DFT results

| compound | space group | system | theory | remark | average volume per atom [Å³/atom] | lab value |
|---|---|---|---|---|---|---|
| Sr₄Te₃ | R3̄m, #166 | - | MACE-MPA-0+D3(BJ) (machine-learned potential) | - | 40.1 | - |
| AlCuSe₂ | Pmm2, #25 | - | PET-OMAD-S (machine-learned potential) | - | 21.3 | AlCuSe2 (I-42d): volume 21.54 Å³/atom (diffraction) |
| Xe | Fm3̄m, #225 | - | r2SCAN+D4+SOC | - | 61.9 | - |
| AlIn₃YN₅ | Imm2, #44 | - | GGA-PBEsol | - | 14.8 | - |
| PdZrBa₂O₆ | Fm3̄m, #225 | - | LDA | - | 13.2 | - |
| AlPt₂Pd₄La₂ | C2/m, #12 | +2.4% axial strain in the [001] direction | CHGNet 0.3.0 (machine-learned potential) | - | 19.6 | - |
| SnCdNaKS₄ | I4̄, #82 | I4̄ ordering, 33% unlike pairs | PET-OMat-S (machine-learned potential) | - | 28.7 | - |
| Ti3NbFe | C2/m | at 4 GPa | r²SCAN | - | 15.1 | - |
| LaGaOSe2 | P4/nmm | - | MACE-MPA-0 (machine-learned potential) | - | 21.3 | - |
| Mo₂Ag₂O₇ | P1̄, #2 | ε_biax = +2% in the (100) plane | PET-MAD-S 1.6 (machine-learned potential) | - | 13.9 | unstrained Mo2Ag2O7 (P-1): volume 13.36 Å³/atom (diffraction) |
| GaSnBO₄ | Pnma, #62 | - | MACE-MPA-0 (machine-learned potential) | - | 12.7 | - |
| NaCl-type HgTe | - | - | HSE06 | - | 28.0 | HgTe (F-43m): volume 33.50 Å³/atom (diffraction) |
| Ni₆Ti₇ | R3̄m, #166 | ε_biax = +1.5% in the (0001) plane | r2SCAN+rVV10 | - | 13.6 | - |
| Ni₈Pt₂Co | C2/m, #12 | ε_biax = -0.5% in the (010) plane | PET-OMat-S (machine-learned potential) | - | 11.7 | - |
| SnGe2Si3N8 | Pm | - | r²SCAN | - | 12.0 | - |
| CsSbCl₆ | R3̄m, #166 | - | PET-MAD-S 1.6 (machine-learned potential) | - | 33.2 | - |
| Sn₂Hg₂AsSb₃ | C2, #5 | - | GGA-PBEsol | - | 32.7 | - |
| W₅Nb₄ | I4/mmm, #139 | - | PET-OMAD-S (machine-learned potential) | - | 16.4 | - |
| C6H4S4 | P-1 | at 3 GPa | SevenNet-l3i5+D3(BJ) (machine-learned potential) | doubtful: it relaxed to a cell whose proportions differ from the given one's by over 8% | 11.8 | C6H4S4 (P-1) at ambient pressure: volume 14.46 Å³/atom (100 K, diffraction) |
| CoMnTi₄ | Cmmm, #65 | - | HISS+SOC | - | 14.1 | - |
| Ga₂NiFe₄ | R3̄m, #166 | ε_biax = -1.5% in the (0001) plane | r²SCAN | - | 11.7 | - |
| In4GeS3 | I4/mmm | - | GGA-PBEsol | - | 21.6 | - |
| Lu₃O | P6₃/mcm, #193 | ε_biax = +0.8% in the (101̄0) plane | PET-OMat-S (machine-learned potential) | - | 21.9 | - |
| CuCaO₂ | Cmmm, #65 | at 16 gigapascals | r²SCAN | - | 10.5 | - |
| Sn₂CdPb₅Te₈ | Cm, #8 | - | N12 | - | 33.1 | - |
| NiCoCr₆Nb₂Ti₂ | P2/m, #10 | - | HSE06 | - | 12.9 | - |
| ordered Ta₀.₃Nb₀.₇ | C2/m, #12 | ε_biax = +1% in the (010) plane | GGA-PBEsol | - | 17.7 | - |
| GaNi₆Co | P4/mmm, #123 | - | r²SCAN | - | 10.9 | - |
| InSc₅N₆ | P4/mmm, #123 | ε_biax = -3% in the (001) plane | GGA-PBEsol | - | 10.9 | - |
| SnNi₃Pt₄ | I4/mmm, #139 | ISPIN = 1 | r²SCAN | - | 14.0 | - |
| OsCs₃O₄ | I4/mmm, #139 | - | r²SCAN | - | 23.2 | - |
| Pt₂ZrSe₆ | C2/m, #12 | ε_biax = +1.2% in the (001) plane | PET-MAD-S 1.6+D3(BJ) (machine-learned potential) | - | 22.7 | - |